Calculated properties

crystal  symmetry  system  theory  remark  result  experiment
CuAu-ordered GaAlAs₂  -  +3% [100] uniaxial strain, lateral dimensions fixed  LDA  -  direction-averaged hole mass mh (harmonic mean) 0.136 m₀; elastic strain energy 8.383 meV/atom; uniaxial stress (tension positive) 3.927 GPa  -
CoNiSi  P6₃/mmc  -  PBEsol  -  density of states at the Fermi level 0.646 states/eV per atom; spin polarisation in the vicinity of the Fermi level -14.47 %; largest single-site spin moment (m_max) 0.203 Bohr magnetons  -
CeYCo₆B₄  P6/mmm  ε_biax = +1.5% in the (0001) plane  r2SCAN  -  volume 11 A^3/atom  -
Cu₂InAlO₄  P2/m  -  MACE-MPA-0 (machine-learned potential)  -  lowest q = 0 optical phonon frequency ν_opt (minus sign if imaginary) 91.02 cm⁻¹  -
CoAg₂  Fm3̄m  -  optB88-vdW  -  net spin moment 0.6 μB per atom  -
β-cristobalite SiO₂  Fd3̄m  ε_biax = +1% in the (110) plane  PBE  -  volume 18 A^3/atom  unstrained SiO2 (Fd-3m): volume 15.04 Å³/atom (diffraction)
MgScGaSnN₄  Pm  -  PW91  -  volume 14 A^3/atom  -
Y₄InN₅  R3̄m  -  PBEsol  -  bulk modulus B 172 GPa  -
KSnSb  P6₃mc  -  PBEsol  -  volume 36 A^3/atom  volume 35.89 Å³/atom (diffraction)
Mn₂FeZnC  P4/mmm  +1.6% uniaxial strain parallel to [001]  PBE  -  volume 11 A^3/atom  -
WSiO₄  I4̄m2  -  MACE-MPA-0 (machine-learned potential)  -  volume 12 A^3/atom  -
Ti3SiO8  P2/m  -1.2% biaxial strain in the (001) plane  GFN1-xTB (tight binding)  -  direction-averaged hole mass mh (harmonic mean) 0.983 m₀; elastic strain energy 2.710 meV/atom; mean in-plane normal stress in the tension-positive convention -4.057 GPa  -
CoPdSi2  P4/mmm  -  PET-OMat-S (machine-learned potential)  without LO-TO splitting  highest-frequency Γ mode without LO–TO splitting 378 cm⁻¹  -
Hf₂ZrTiO₈  Pmm2  ε_biax = +2% in the (001) plane  PBE  -  direction-averaged hole mass mh (harmonic mean) 2.598 m₀; elastic strain energy 4.708 meV/atom; mean in-plane normal stress in the tension-positive convention 1.929 GPa  -
NbP  I4₁md  ε_biax = +2.25% in the (001) plane  PBEsol  -  elastic strain energy 18.04 meV/atom; mean in-plane normal stress in the tension-positive convention 8.472 GPa  -
La2GaInO6  P4/mmm  -  PBE  -  electron effective mass 0.70 m₀  -
Nb₄AsP₃  C2  +2.4% biaxial strain in (001), no Poisson relaxation  BLYP  -  density of states within about 0.2 eV of the Fermi energy 0.232 states/eV per atom; elastic strain energy 22.15 meV/atom; mean in-plane normal stress in the tension-positive convention 7.930 GPa  -
InGa₃S₄  P3m1  +2% biaxial strain in (0001), no Poisson relaxation  rev-vdW-DF2  -  electron effective mass 0.16 m₀  -
rutile TiO₂  P4₂/mnm  ε_biax = -2% in the (001) plane  Buckingham (force field)  -  elastic strain energy 12.01 meV/atom; mean in-plane normal stress in the tension-positive convention -9.780 GPa  -
CoNiAl₂  P4/mmm  ε_biax = -3.6% in the (110) plane  PBE  doubtful  density of states within about 0.2 eV of the Fermi energy 0.519 states/eV per atom; elastic strain energy 6.727 meV/atom  -
CuAu-ordered InGaSb₂  -  -  MACE-MPA-0 (machine-learned potential)  -  E_form -0.1 eV per atom  -
Ga₂PAs  P3m1  -  r2SCAN  -  volume 21 A^3/atom  -
AgBP₂S₆  -  two-dimensional crystal, biaxial in-plane strain ε = -1.5%  PBE  -  electron affinity χ 4.4 eV  -
zinc blende CdSe  F4̄3m  +1.5% biaxial strain in (111), no Poisson relaxation  Stillinger-Weber (force field)  -  elastic strain energy 4.973 meV/atom; mean in-plane normal stress in the tension-positive convention 1.867 GPa  -
Ni₂AsBr  P6̄m2  -  PBE  -  volume 17 A^3/atom  -
PtTa₂P₃F₃  Cm  -  r²SCAN+rVV10  -  E_form -1.3 eV per atom  -
Cd₃STe₂  Cm  pressurized to 0.5 GPa  PET-MAD-S 1.6+D3(BJ) (machine-learned potential)  -  volume 31 A^3/atom  -
InAl₃P₂As₂  Pmm2  +3% biaxial strain in (010), no Poisson relaxation  GFN1-xTB (tight binding)  -  elastic strain energy 18.05 meV/atom; mean in-plane normal stress in the tension-positive convention 4.014 GPa  -
2H-SiGe  -  -  PBEsol  -  longitudinal sound velocity vl (polycrystalline) 6.321 km/s; polycrystalline shear wave velocity 3.787 km/s; ΘD (elastic) 448.9 K  -
Hf₂Zr₅N₇  C2/m  C2/m configuration, 48% heteroatomic pairs  PET-OMat-S (machine-learned potential)  -  volume 12 A^3/atom  -
SnGe₃SSe₃  Pm  -  GLLB-SC  -  direction-averaged hole mass mh (harmonic mean) 0.338 m₀  -
Pb₂HfSnO₆  P4/mmm  pressurized to 2.5 GPa  PBE  -  cell parameter a 4.130 angstrom; unit cell dimension c 8.187 angstrom; mass per unit volume 9.603 g/cm3; mean NN distance 2.221 angstrom  -